## Sr2TiRuO6 in I4/m, under biaxial strain of +0.8% in the (001) plane
DFT-PBEsol results
cell length a: 5.546 angstrom
unit-cell edge length c: 7.750 angstrom
theoretical density: 5.854 g/cm³
average nearest-neighbor distance: 2.104 angstrom

## Ca3Cr2O7 in Cmc21
PBE+U results
cell length a: 19.21 angstrom
length of lattice vector b: 5.412 angstrom
unit-cell edge length c: 5.408 angstrom

## ScInGa2O6 in P3m1, at 2 GPa
DFT-PBEsol results
cell length a: 3.304 angstrom
unit-cell edge length c: 12.10 angstrom
theoretical density: 5.736 g/cm³
average nearest-neighbor distance: 2.007 angstrom
min. In–1NN distance: 2.182 angstrom
longest In–neighbour distance in the first coordination sphere: 2.192 angstrom

## K2NiF4-type Sr2SnO4 in I4/mmm
DFT-PBEsol results
cell length a: 4.063 angstrom
unit-cell edge length c: 12.55 angstrom
theoretical density: 5.734 g/cm³
average nearest-neighbor distance: 2.141 angstrom
experiment: a = 4.053, c = 12.6 Å (powder XRD)